First-principles data

AM05 predicts that ordered TiTa0.75Nb0.25C2 [C2/m] (remark: doubtful: it includes the strain energy of another functional's geometry) has an energy of formation of -0.79 eV/atom. optB88-vdW predicts that MoSSe [R3m] has a volume of 20.0 Å³/atom. r2SCAN+rVV10 predicts that the (100) surface of Pb3Se5Sn2 [Immm] (8.5 Å slab) has an electron affinity of 3.53 eV. r2SCAN+SOC predicts that Zr-site Ta (Ta_Zr) (8-fold site) in MnRh3Zr4 [P4/mmm] (1 of 16 replaced) has a substitution energy of 1.15 eV. DFT (PBEsol) gives Rh-site Co (Co_Rh) in Cu2Rh [P-3m1] (1 of 9 replaced) a density of states within about 0.4 eV of the Fermi level of 0.776 states/eV per atom, a spin polarisation near the Fermi level of -12.43 %, a net spin moment of the cell of 2.557 μB and a largest spin moment on one atom of 1.560 μB. r2SCAN+rVV10 gives InS3Sc [P2_1/m] a hole mass (harmonic mean over directions) of 0.647 m_e. LDA (VWN) predicts that fcc cobalt metal has a density of states within about 0.4 eV of the Fermi level of 1.223 states/eV per atom, a spin polarisation near the Fermi level of -59.43 % and a largest spin moment on one atom of 1.654 μB. Experiment gives Co (cubic close-packed (fcc), nanocrystalline, Fm-3m) an ordered moment of 1.8 μB (film, 21.6 nm, for Co, 300 K, SQUID magnetometry). r2SCAN+SOC predicts that the (11-20) surface of ordered Ba0.5Ca0.5AgZn [P-3m1] (7.0 Å slab) has a calculated band gap of 0.00 eV. PET-MAD-S 1.6 (machine-learned potential) gives Cu8Li5Zn [C2/m] a bulk modulus of 78 GPa. HSE06 hybrid DFT predicts that a (001) surface slab of Fe4Zn3 (≈10-Å-thick layer, film plane {100} in the underlying cubic frame, outermost Zn exchanged for In) has a calculated band gap of 0.00 eV. r2SCAN meta-GGA gives the (110) surface of ClFeO2Sr [C2/m] (10.8 Å slab) (remark: not the ground state) an ionization energy of 4.40 eV. r2SCAN meta-GGA gives a (100) film of Ca2AlF8 (about 13 Å thick (on the ordered crystal's own axes), with Mg for the outermost Ca) a work function of 8.96 eV. r2SCAN meta-GGA gives Ir substituting for Co (site 1 of 2) in LaYCo2 [C2] (1 in 14) a density of states within about 0.4 eV of the Fermi level of 1.079 states/eV per atom. rVV10 predicts that Cl-site Te (Te_Cl) (site 1 of 3) in WCl4 (tungsten(IV) chloride) [C2/m] (1 of 24 replaced) has a net spin moment of the cell of 1 μB and a largest spin moment on one atom of 0.239 μB. HSE06 hybrid DFT predicts that the (100) surface of SrIn2I4 [C2/m] (6.1 Å film) has a calculated smallest direct gap of 3.346 eV. r2SCAN meta-GGA predicts that a neutral vacant Ti site (Va_Ti) (15-fold site) in GeNTi3 [Cmcm] (30 atoms per supercell) has a density of states within about 0.4 eV of the Fermi level of 0.584 states/eV per atom. DFT (PBEsol) gives the (110) surface of tetragonal magnesium difluoride (9.8 Å slab) an electron affinity of 2.90 eV. DFT (PBEsol) predicts that S-site As (As_S) in a sheet of NbS2 (niobium(IV) sulfide) (1 of 24 replaced) (remark: doubtful: the cells may differ in a second way, such as a distortion that only some of them made, so their differences needn't come from the stated change) has a substitution energy of 1.70 eV. DFT-LDA gives Sb-site Bi (Bi_Sb) in O7SbY3 [Cmcm] (1 of 4 replaced) (remark: doubtful: it includes the strain energy of another functional's geometry) a substitution energy of 2.61 eV. r2SCAN+D3(BJ)-ATM predicts that the (10-10) surface of Cu5In [P-62m] (7.9 Å slab) has a work function of 4.52 eV. r2SCAN+D4 gives the (100) surface of Br2K4O [I4/mmm] (7.7 Å slab) an electron affinity of 1.34 eV. r2SCAN meta-GGA gives Ta4NbIr5 [P4/mmm] a lattice constant a of 2.867 Å, a lattice constant c of 19.27 Å, a density of 18.65 g/cm³, a mean distance to the nearest neighbour of 2.792 Å and a shortest distance between two atoms of 2.782 Å. DFT-LDA gives Ga3BiSb2Se6Te3 [P31m] (remark: doubtful: it includes the strain energy of another functional's geometry) an energy of mixing from GaSbSe2Te and GaBiSe2Te in the P3m1 structure of 0.369 meV/atom. HSE06 hybrid DFT predicts that the (100) surface of Cs3O4Ta [I-42m] (15.3 Å slab) has a calculated smallest direct gap of 3.895 eV.